Calculated properties

MS2 run on BaSrOSe (P4/mmm, no. 123) (remark: doubtful) finished: CBM effective mass = 0.40 m0
SevenNet-0 (machine-learned potential) run on PdNiGe2 (P21/c), -1.5% biaxial strain in the (001) plane finished: V/N = 15.0 Å³/atom
PET-OMat-S (machine-learned potential) run on hexagonal close-packed Ir, under an applied pressure of 10 GPa finished: V/N = 14.2 Å³/atom [lab value: Ir (Fm-3m) at ambient pressure: volume 14.15 Å³/atom (diffraction)]
PBE run on ordered CuIn0.5Ga0.5O2 (P-3m1, no. 164), -1.2% equibiaxial strain in (0001) finished: elastic strain energy = 2.403 meV atom⁻¹, mean in-plane stress (negative in compression) = -2.397 GPa
SevenNet-0+D3(BJ) (machine-learned potential) run on M'-type YTaO4 finished: V/N = 12.4 Å³/atom [lab value: volume 12.22 Å³/atom (diffraction)]
HSE06@PBE run on InGa3Te2Se2 (P3m1), +2% uniaxial strain along [0001], other dimensions held finished: computed E_g = 0.42 eV
PBEsol run on Cd3S2Se (Cm), -2.25% biaxial strain in the (100) plane finished: a = 15.81 Å, b-axis lattice constant = 4.094 Å, lattice constant c = 9.735 Å, mass per unit volume = 5.226 g cm⁻³, mean nearest-neighbour distance = 2.529 Å, shortest Cd nearest-neighbour distance = 2.509 Å
GFN1-xTB (tight binding) run on WZrS4 (P-6m2, no. 187) (remark: doubtful: it relaxed to a cell whose proportions differ from the given one's by over 8%; without LO-TO splitting) finished: highest Γ-point phonon frequency = 391 cm^-1
r2SCAN run on CuAuBr2 (R-3m, no. 166) finished: ΔH_f = -0.09 eV/atom
r2SCAN run on LiV2O4 (Fd-3m), +1.5% biaxial strain in the (001) plane finished: density of electronic states g(E) within roughly 0.4 eV on either side of the Fermi level = 0.350 states/eV per atom, spin polarisation in the vicinity of the Fermi level = 95.00 %, largest local magnetic moment (spin contribution) = 1.432 μ_B, elastic strain energy = 2.515 meV atom⁻¹, mean in-plane stress (negative in compression) = 2.835 GPa
PBE run on ordered Ge2.5Si0.5N4 (F-43m, no. 216) finished: CBM effective mass = 0.39 m0
PBEsol run on GeSi3 (R3m), -1.2% biaxial strain in the (0001) plane finished: out-of-plane strain ε_⊥ for the (0001) orientation = 0.548 %
PBEsol run on HfVS4 (P21/m, no. 11) finished: magnetic moment per atom = 0.17 μB per atom
LDA run on ScTaGe4 (F222, no. 22) finished: density of electronic states g(E) within roughly 0.2 eV on either side of the Fermi level = 0.355 states/eV per atom
PBE run on InGa3Al2N6 (P-4m2, no. 115), -1.5% equibiaxial strain in (001) finished: a = 3.188 Å, lattice constant c = 13.99 Å, mass per unit volume = 5.396 g cm⁻³, mean nearest-neighbour distance = 1.951 Å, shortest Ga nearest-neighbour distance = 1.957 Å, longest Ga–neighbour distance in the first coordination sphere = 1.972 Å
PBE run on EuBi2O4Br (P4/mmm, no. 123), +1.2% equibiaxial strain in (001) finished: magnetic moment per atom = 0.75 μB per atom
AM05 run on Pd3NiGe2Si2 (Pm, no. 6) finished: ΔH_f = -0.49 eV/atom
GFN1-xTB (tight binding) run on Sn2Si2CGe3 (Amm2, no. 38), uniaxial strain ε = +0.5% along [010] finished: elastic strain energy = -0.061 meV atom⁻¹, longitudinal stress in uniaxial tension (+) or compression (−) = 0.256 GPa
PBE+D3(BJ) run on Ga4SeS3 (P3m1), +1.2% uniaxial strain along [1-100] finished: computed lowest direct band-gap energy E_dir = 1.225 eV
PBE run on SnSi5Ge6 (C2, no. 5) (remark: doubtful) finished: CBM effective mass = 0.14 m0
PBE run on SrTiO3 (R3m, no. 160) finished: mass per unit volume = 4.939 g cm⁻³, mean nearest-neighbour distance = 2.058 Å, a = 5.581 Å, lattice constant c = 6.860 Å, closest interatomic contact involving titanium = 1.898 Å [lab value: SrTiO3 (cubic perovskite, Pm-3m): density 5.116 g/cm³ (X-ray density)]
HSEsol run on hexagonal ZnTe (P63mc, no. 186) finished: computed E_g = 1.86 eV [lab value: ZnTe (P63mc): band gap 2.3 eV (nanostructure, micro-photoluminescence of single nanowires at room temperature)]
rev-vdW-DF2 run on BaMnAsCl (Cm, no. 8) finished: CBM effective mass = 0.88 m0
PBEsol run on Cd2LaTaN4 (I-4m2, no. 119) finished: density of electronic states g(E) within roughly 0.2 eV on either side of the Fermi level = 0.067 states/eV per atom
PBE+D3(BJ) run on ordered Se1.5S5.5As (P-1, no. 2) finished: a = 7.760 Å, b-axis lattice constant = 9.552 Å, lattice constant c = 11.08 Å, mass per unit volume = 3.422 g cm⁻³, mean nearest-neighbour distance = 2.196 Å, shortest As nearest-neighbour distance = 2.139 Å
LAK run on HT-clinoenstatite MgSiO3 (remark: doubtful: it includes the strain energy of another functional's geometry) finished: ΔH_f = -3.12 eV/atom [lab value: MgSiO3 (Pbca): formation enthalpy -1546 kJ/mol (298 K)]
rigid-ion Morse (force field) run on normal spinel NiAl2O4 finished: G_Hill = 82.76 GPa, E_VRH = 221.0 GPa, elastic stiffness coefficient c11 = 283.6 GPa, elastic stiffness coefficient c12 = 193.1 GPa, elastic stiffness coefficient c44 = 123.8 GPa
PW91 run on GaBi (F-43m), on the lattice of GaSb (remark: doubtful) finished: density of electronic states g(E) within roughly 0.2 eV on either side of the Fermi level = 0.066 states/eV per atom
PBE run on Mn5Ge3 (P63/mcm), on the lattice of Mn5Si3 finished: density of electronic states g(E) within roughly 0.4 eV on either side of the Fermi level = 0.872 states/eV per atom, spin polarisation in the vicinity of the Fermi level = -2.14 %, largest local magnetic moment (spin contribution) = 2.741 μ_B [lab value: unstrained Mn5Ge3 (hexagonal D8_8 (Mn5Si3 type), P63/mcm): ordered moment 2.82 μB (single crystal, for Mn, 2 K, isothermal dc magnetization)]
r2SCAN run on Al3PAsSb (P3m1, no. 156), applied [0001]–[11-20] shear of +1.5% finished: lowest Γ-point phonon frequency excluding acoustic modes (imaginary reported as negative) = 58.54 cm^-1
WC run on Fe2CoPtB4 (Pm) finished: magnetic moment per atom = 0.12 μB per atom
LDA run on PbSiP2 (R3m, no. 160), under an applied pressure of 2 GPa finished: computed E_g = 0.00 eV